Experimentally, CsCu2Cl3 (Cmcm) has a = 9.498, b = 11.887, c = 5.594 Å (diffraction, on the paper's own axes). Within r2SCAN meta-GGA, CsCu2Cl3 [Cmcm] is found to have a length of lattice vector a of 9.811 Å, a b of 12.21 Å, a lattice parameter c of 5.263 Å, a volumetric mass density of 3.860 g/cm³, a mean NN distance of 2.509 Å and a min. Cs–1NN distance of 3.502 Å.